First-principles data

Compound & Space group & Case & Functional & Remark & Result & lab value \\
\hline
In4PAs2Sb & Cm, no. 8 & (001) plane strained biaxially by -1.5% & DFT (PBEsol) & - & lattice constant a 14.17 Å; lattice constant b 4.267 Å; lattice constant c 7.597 Å; density 5.582 g/cm³; mean distance to the nearest neighbour 2.596 Å; shortest distance from Sb to its first shell of neighbours 2.740 Å & - \\
magnesium zinc oxide (MgZn5O6) & Cm, no. 8 & - & BLYP & - & formation energy -1.8 eV per atom & - \\
Sn5Ge3O8 & Imm2 & - & r2SCAN+rVV10 & - & lattice constant a 5.222 Å; lattice constant b 5.239 Å; lattice constant c 18.60 Å; density 6.132 g/cm³; mean distance to the nearest neighbour 2.106 Å; shortest distance from Ge to its first shell of neighbours 2.056 Å & - \\
Na-Sn compound NaSn3 & Pm-3m, no. 221 & uniaxial [001] strain of +2.4%, laterally clamped & DFT (PBE) & - & calculated band gap 0.0 eV & - \\
Sn2SeTe & P4/mmm, no. 123 & (100) plane strained biaxially by +0.75% & DFT-LDA & - & volume 28 Å³ per atom & - \\
FeSi-type ruthenium monosilicide & P2_13, no. 198 & - & HSE06@PBE & doubtful: the step to a band edge, which was taken from another method's bands, may not hold here & calculated smallest direct gap 0.409 eV & band gap 0.31 eV (activated resistivity) \\
Ag-Cu-Al compound Ag3Cu3Al2 & R-3m, no. 166 & - & DFT (PBEsol) & - & lattice constant a 4.303 Å; lattice constant c 21.19 Å; density 8.330 g/cm³; mean distance to the nearest neighbour 2.575 Å; shortest distance from Cu to its first shell of neighbours 2.527 Å; longest distance from Cu to its first shell of neighbours 3.194 Å & - \\
NaLiTe & P4/nmm & - & DFT-LDA & - & hole mass (harmonic mean over directions) 0.433 m_e; shear modulus (Hill average) 16.41 GPa; Young's modulus (Hill average) 41.21 GPa; elastic constant C11 59.65 GPa; elastic constant C12 7.64 GPa & - \\
O3-NaScO2 & - & +1.2% strain applied along the [0001] axis & DFT (PBE) & - & lowest optical phonon at the zone centre (negative if imaginary) 152.5 cm⁻¹ & - \\
Li-Mg-Au-Sn compound LiMgAuSn & F-43m, no. 216 & - & DFT-LDA & - & density of states within about 0.2 eV of the Fermi level 0.168 states/eV per atom & - \\
tetragonal BTO & - & -3% strain applied along the [001] axis & DFT (PBE) & - & lattice constant a 4.023 Å; lattice constant c 4.101 Å; density 5.835 g/cm³; mean distance to the nearest neighbour 2.103 Å; shortest distance from O to its first shell of neighbours 1.834 Å; longest distance from O to its first shell of neighbours 2.017 Å & unstrained BaTiO3 (P4mm): density 6.02 g/cm³ (300 K); unstrained BaTiO3 (tetragonal perovskite, P4mm): a = 3.99, c = 4.04 Å \\
cadmium zinc indium oxide (CdZnIn4O8) & F-43m, no. 216 & uniaxial [001] strain of +1.5%, laterally clamped & MACE-MPA-0 (machine-learned potential) & - & energy relative to the unstrained cell 1.741 meV/atom; uniaxial stress, positive in tension 2.631 GPa & - \\